Calculations on Sr2AgAu4Sb3 in P-4m2, tetragonal (on the lattice of Ba2AgAu4Sb3) with PBEsol (remark: without LO-TO splitting) yield a highest Γ-point phonon frequency of 171 cm⁻¹. In experiments on BAs (zinc blende, F-43m) at ambient pressure, the highest zone-centre phonon is 698 cm⁻¹ (single crystal, 294 K, Raman spectroscopy). With PBEsol, we obtain for cubic boron arsenide in F-43m, cubic (at 6 GPa) (remark: without LO-TO splitting) a highest Γ-point phonon frequency of 718 cm⁻¹. With PET-OMAD-S (machine-learned potential), we obtain for Ga7P2AsSb4 in R3m, rhombohedral (remark: without LO-TO splitting) a highest Γ-point phonon frequency of 341 cm⁻¹. Calculations on CeCuGe in P63/mmc, hexagonal with PET-OMat-S (machine-learned potential) (remark: without LO-TO splitting) yield a highest Γ-point phonon frequency of 225 cm⁻¹.